RuPt (R-3m, no. 166); HSE06; calculated band gap Eg 0.00 eV
CsYSTe (R3m); HSE06; calculated band gap Eg 1.96 eV
Sc2ZnAl (Cmmm); r2SCAN; calculated band gap Eg 0.00 eV
Pb2Si (I-4m2, no. 119); r2SCAN; calculated band gap Eg 0.00 eV
Pt2Pd2Ge (Pm, no. 6); r2SCAN+SOC; calculated band gap Eg 0.00 eV
In4B2N4AsP (Cm), on the lattice of Ga4B2N4AsP; BLYP+D3(BJ); calculated band gap Eg 0.52 eV
IrZr2 (I4/mcm, no. 140), +4.5% shear strain between [100] and [001]; r2SCAN; calculated band gap Eg 0.00 eV; vs experimental value: unstrained IrZr2 (I4/mcm): band gap 0 eV (a metal, no gap)
MnIn2S2Se2 (P1); PBEsol+DMFT; calculated band gap Eg 1.69 eV
In5N2AsSb2 (Cm, no. 8); PBEsol; calculated band gap Eg 0.00 eV
InCuRhMg (Pmmm, no. 47); optB86b-vdW; calculated band gap Eg 0.00 eV
AlGa3SbAs3 (P3m1, no. 156); r2SCANh; calculated band gap Eg 0.45 eV
SnCdLi2Br6 (R3, no. 146); M06-SX; calculated band gap Eg 3.66 eV
CoFeLa2O6 (R-3, no. 148); HISS; calculated band gap Eg 3.98 eV
VAuS2 (R-3m, no. 166); PBEsol; calculated band gap Eg 0.00 eV
K2SCl6 (C2/m, no. 12); HSE06; calculated band gap Eg 2.90 eV
Ga5PAsSb3 (Imm2, no. 44), at 1 GPa; HSE06; calculated band gap Eg 0.91 eV
CoGe (Pnma), on the lattice of CoSi; HSE06; calculated band gap Eg 0.00 eV; vs experimental value: unstrained CoGe (P213): band gap 0 eV (metallic, no gap)
MoNb5 (P4/mmm, no. 123); HSE06; calculated band gap Eg 0.00 eV
Pd2YB2C (I4/mmm, no. 139); HSE12; calculated band gap Eg 0.00 eV; vs experimental value: band gap 0 eV (a metal, no gap)
TlPF6 (R-3m, no. 166), +1.6% biaxial strain in the (0001) plane, other dimensions held; WC; calculated band gap Eg 6.18 eV
SnMnIn2S4 (I-42m, no. 121); HSE06; calculated band gap Eg 0.72 eV
TiFe4Pd (F-43m), on the lattice of ZrFe4Pd; PBEsol+DMFT; calculated band gap Eg 0.00 eV
ZrNiCuZn (F-43m); HSE06; calculated band gap Eg 0.00 eV
Ga3In2P2As3 (Imm2, no. 44), -2% biaxial strain in the (001) plane; HSE06; calculated band gap Eg 1.17 eV